{"formula": "LiAgNb2O6", "sg": "R3", "xc": "WC", "calculated band gap [eV]": 2.34}
{"formula": "ordered Hf0.25Ti0.75Si", "sg": "P2_1/m", "case": "under biaxial strain of +1.5% in the (001) plane", "xc": "r²SCAN+rVV10", "calculated band gap [eV]": 0.00}
{"formula": "BaTiO3", "sg": "Amm2", "case": "-2.4% biaxial strain in the (001) plane", "xc": "HSE06", "calculated band gap [eV]": 3.52, "lab value": "BaTiO3 (P4mm): band gap 3.2 eV (undoped)"}
{"formula": "ordered In0.4Ga0.6N", "sg": "R3m", "xc": "r²SCAN+rVV10", "calculated band gap [eV]": 0.48, "lab value": "In0.4Ga0.6N (alloy, P63mc): band gap 2.05 eV (film, optical transmission)"}
{"formula": "AuCuO2Rb2", "sg": "C2/m", "xc": "GW (G₀W₀@PBE)", "calculated band gap [eV]": 1.98}
{"formula": "Sb2VW", "sg": "P-3m1", "xc": "PBE", "calculated band gap [eV]": 0.00}
{"formula": "Ba2ZrSnO6", "sg": "P4/mmm", "case": "at 8 GPa, started as Amm2", "xc": "HSE06@PBE", "calculated band gap [eV]": 5.77, "lab value": "BaZr0.5Sn0.5O3 (alloy, Pm-3m) at ambient pressure: band gap 4.2 eV (UV-vis diffuse reflectance at room temperature)"}
{"formula": "In2S5Zn2", "sg": "P-3m1", "case": "lattice parameters set to Zn2Ga2S5 values", "xc": "HSE06", "calculated band gap [eV]": 0.55, "lab value": "unstrained In2S5Zn2 (hexagonal): optical gap 2.65 eV (77 K, fundamental absorption edge)"}